Computed values

Compound	Symmetry	Case	Method	Remark	Formation energy [eV atom⁻¹]	experimental value
Al1 N2 Y1	P3m1	-	PET-OMat-S+D3(BJ) (machine-learned potential)	-	-1.36	-
Y4PTe3	Pm-3m	-	DFT (LDA)	-	-1.44	-
Nb3 Ni4 Si4 W1	Pm	-	vdW-DF	doubtful: it includes the strain energy of another functional's geometry	-0.46	-
Cd1 O7 Ta2 Zn1	Imma	-	DFT (r2SCAN)	-	-2.45	-
C1 P2 Ta3	Amm2	-	r²SCAN+rVV10	doubtful: it includes the strain energy of another functional's geometry	-0.31	-
Hf1 O6 Pb2 Sn1	Pmm2	-	DFT-PBE	-	-1.92	-
Hf1 O6 Sn1 Sr2	I4/m	-	DFT (r2SCAN)	doubtful: it includes the strain energy of another functional's geometry	-3.14	-
Hg3 Se1 Te2	P3m1	-	MACE-MPA-0 (machine-learned potential)	-	-0.19	-
Al2 O6 Sc1 Y1	P21/c	-	LAK	doubtful: it includes the strain energy of another functional's geometry	-3.42	-
SrPbTi2O6	I-42m	-	DFT-PBE	-	-2.71	-
Zr2N2O	C2/m	-	DFT (r2SCAN)	-	-2.35	-
TlAlSSe	R3m	-	SevenNet-l3i5 (machine-learned potential)	-	-0.75	-
TiPt3Si4	Pm	-	DFT-PBE	-	-0.61	-
Hf3 Se2 Te6 W1	P3m1	-	rev-vdW-DF2	-	-0.61	-
C2 Ge2 Si3 Ta1	P3m1	-	DFT-PBEsol	-	0.33	-
Ga1 In1 Te3	Cc	-	DFT-PBE	-	-0.30	-
Co1 Pt1	Pm-3m	-	DFT-PBEsol	-	0.12	Co1 Pt1 (P4/mmm): formation enthalpy -25 kJ/mol, or -0.13 eV/atom (thermochemical compilation)
Hf1 Se2 Te2 Ti1	-	nanosheet	SevenNet-l3i5 (machine-learned potential)	-	-0.97	-
GaAlP2	P3m1	P3m1 order with 12% unlike pairs	DFT (r2SCAN)	-	-0.62	-
DyCo3As2	C2/m	-	DFT-PBE	-	-0.62	-
B1 GaAs	-	-	RPBE	-	-0.03	GaAs (cubic, F-43m): formation enthalpy -72 kJ/mol, or -0.373 eV/atom
Hf1 O6 Sr2 Ti1	Amm2	-	DFT (r2SCAN)	-	-3.60	-
Ag5 P1 S4	Cmc21	-	MACE-MPA-0 (machine-learned potential)	-	-0.07	-
Cu3 Ir1 Nb4	P4/mmm	-	MACE-MPA-0 (machine-learned potential)	-	-0.09	-